HSE06@PBE gives the cadmium chloride CdCl2 [R-3m, rhombohedral] (+1% biaxial strain in the (0001) plane) a computed minimum vertical band gap of 4.836 eV. In experiments on unstrained CdCl2 (R-3m), the band gap is 6.4 eV (single crystal, near-normal-incidence reflectance).
GGA-PBEsol predicts that Ca3Cu2O4Cl2 [I4/mmm, tetragonal] (+1.2% uniaxial strain along [001]) has an average volume per atom of 14.1 A^3/atom.
PBE0 gives K2SeBr6 [Fm-3m, cubic] (+0.5% uniaxial strain along [110]) a computed VBM–CBM gap of 3.11 eV.
GGA-PBEsol gives a nanosheet of BiNbS2Se2 (+3% biaxial strain in its plane) a computed VBM–CBM gap of 0.60 eV.
GGA-PBE predicts that the cerium lanthanum tantalum selenide CeLaTa2Se2 [P4mm, tetragonal] (on the lattice of CeLaTa2Te2) has a magnetic moment of 0.02 μB per atom.
GGA-PBEsol gives a nanosheet of Sn3S4Se2 (on the lattice of Mo3S4Se2) a mean nearest-neighbour (NN) spacing of 2.475 Å, a vertical height h between the lowest and highest atoms of 6.521 Å and an average distance from the Sn site to its 6 nearest neighbors of 2.725 Å.
MACE-MPA-0 (machine-learned potential) predicts that Ruddlesden-Popper Ba2SnO4 [I4/mmm, tetragonal] (+3% biaxial strain in the (110) plane) has a strain energy Es of 17.03 meV atom⁻¹ and an average of the two in-plane principal stresses (tension taken as positive) of 4.928 GPa.
MACE-MPA-0 (machine-learned potential) predicts that ordered Hf0.5Zr0.5S2 [P-4m2, tetragonal] has an average volume per atom of 20.8 A^3/atom.
PW91 predicts that a nanosheet of VReSe2S2 (-1% uniaxial strain in its plane, at right angles to a shortest lattice vector) (remark: doubtful) has an E_vac − E_CBM of 4.21 eV.
r²SCAN gives ZnGeTi2O6 [R3, rhombohedral] an average volume per atom of 11.1 A^3/atom.
WC gives the Au-Ag-In compound AuAg3In [R3m, rhombohedral] (+0.75% biaxial strain in the (0001) plane) (remark: doubtful) a mean density of states in a window of roughly ±0.2 eV centred on EF of 0.323 states/eV per atom.
PET-MAD-S 1.6 (machine-learned potential) gives GaAl2Sb3 [P3m1] an elastic stiffness c44 of 22.85 GPa.
optB86b-vdW predicts that a nanosheet of ordered BiAsSe0.5Te2.5 (on the lattice of Bi2Sb2SeTe5) (remark: doubtful) has an ionization potential of 5.19 eV.
GGA-PBEsol predicts that YSbTe4 [P-6m2, hexagonal] (at 4.5 GPa) has a mean density of states in a window of roughly ±0.2 eV centred on EF of 0.611 states/eV per atom.
GGA-PBE predicts that HfZr3O8 [I-42m] (+0.8% biaxial strain in the (110) plane) has a computed VBM–CBM gap of 4.13 eV.
PBE+D3(BJ) predicts that the zirconium fluoride ZrF4 [Ccce, orthorhombic] has a computed VBM–CBM gap of 5.57 eV.